We ran GFN1-xTB (tight binding) on AlGa3PAs3 (space group Pm, monoclinic) and found that its volume per atom is 23.0 A^3/atom. We ran GGA-PBEsol on HfSnS4 (space group Imma) and found that its volume per atom is 22.9 A^3/atom. When C16 Zr2Ni (space group I4/mcm) (-1.5% uniaxial strain along [100]) is calculated with PET-MAD-S 1.6 (machine-learned potential), the volume per atom is 18.5 A^3/atom. Measurements on unstrained Zr2Ni (I4/mcm) find a volume of 18.32 Å³/atom (diffraction). We ran SevenNet-0 (machine-learned potential) on Y2GeSiO7 (space group Cm, monoclinic) (uniaxial strain ε = -1.5% along [001]) and found that its volume per atom is 13.9 A^3/atom.